Simulation summary

Zr6IrBiSb (P-62m, hexagonal) by OFR2 -> density of states within about 0.4 eV of the Fermi level 0.808 states/eV per atom
Ba2IrAu (R3m) by PBEsol -> volume 37 Å³ per atom
C2N2O6S2 (C2/c, monoclinic), pressurized to 1.5 GPa by HSE06+D3(BJ) -> calculated smallest direct gap 5.352 eV
Ni4Ag5 (I4/mmm, tetragonal), using the Ni4Cu5 cell parameters by MACE-MPA-0 (machine-learned potential) -> bulk modulus 426 GPa
Li2Ba2BiSb (Imma, orthorhombic) by HSE06 -> calculated smallest direct gap 0.741 eV
Cr2PdTe6 (P-31m, trigonal), pressurized to 2 GPa by HSE06 -> density of states within about 0.2 eV of the Fermi level 0.279 states/eV per atom, spin polarisation near the Fermi level 13.12 %, largest spin moment on one atom 3.095 μB
Nb2Sn (P63/mmc) by LDA (VWN) -> calculated band gap 0.0 eV
C8H10N14O4 (P-1, triclinic), biaxially strained by -1% in the (001) plane by rVV10 -> hole mass (harmonic mean over directions) 1.896 m_e, energy relative to the unstrained cell 0.223 meV/atom, mean in-plane stress, positive in tension -0.390 GPa
K2SiBr6 (I4/m, tetragonal) by LAK -> calculated smallest direct gap 2.293 eV
Rh2CoPtAl4 (R-3m), -1% biaxial strain in the (0001) plane by PBEsol -> density of states within about 0.2 eV of the Fermi level 0.513 states/eV per atom, spin polarisation near the Fermi level 18.60 %, largest spin moment on one atom 0.566 μB, energy relative to the unstrained cell 3.399 meV/atom, mean in-plane stress, positive in tension -4.093 GPa
RbKBrI (P4/mmm) by PBEsol -> hole mass (harmonic mean over directions) 1.120 m_e, shear modulus (Hill average) 6.40 GPa, Young's modulus (Hill average) 16.46 GPa, elastic constant C11 21.78 GPa, elastic constant C12 13.91 GPa
Ni4AuAl3 (P4/mmm, tetragonal) by PET-OMat-S (machine-learned potential) -> bulk modulus 162 GPa
Rb2CoF6 (Fm-3m, cubic), -3.6% strain applied along the [001] axis by PBEsol (remark: doubtful) -> volume 16 Å³ per atom; vs observed: unstrained Rb2CoF6 (Fm-3m): volume 16.82 Å³/atom (diffraction)
NiAs-type AlAs (P63/mmc, hexagonal) by BLYP -> density of states within about 0.2 eV of the Fermi level 0.254 states/eV per atom, mean Fermi velocity 5.722 10⁵ m/s
BaY2FeO6 (R-3, rhombohedral) by r²SCAN -> volume 15 Å³ per atom
CaSbO3 (C2/m, monoclinic), using the SrSbO3 cell parameters by r²SCAN -> elastic Debye temperature 402.8 K
TiMn2Ga5 (I4/mmm, tetragonal) by LDA -> magnetic moment 0.6 μB per atom
Nb5Mo3 (P4/mmm, tetragonal), pressurized to 20 GPa by r²SCAN (remark: doubtful: the k-mesh, or the interpolation on it, may be too coarse) -> density of states within about 0.2 eV of the Fermi level 0.673 states/eV per atom
CsNbO3 (R3m, rhombohedral) by PBEsol -> formation energy -2.4 eV per atom
WSe2 (P-6m2, hexagonal), pressurized to 4 GPa by HSE06+D3 -> electron effective mass 0.46 electron masses
GeH3Cl (Cmc21), at 3 GPa by HSE06+D3 -> longest distance from Ge to its first shell of neighbours 1.507 Å, change in volume -21.02 %
ZrMnZn3Hg (R3m, rhombohedral), +2.4% strain applied along the [0001] axis by PBEsol -> volume 16 Å³ per atom
Al4Si2SeS (C2, monoclinic) by PET-OMAD-S (machine-learned potential) -> volume 22 Å³ per atom
In3Ga4Sb3As4 (R3m, rhombohedral), pressurized to 4.5 GPa by r²SCAN -> volume 26 Å³ per atom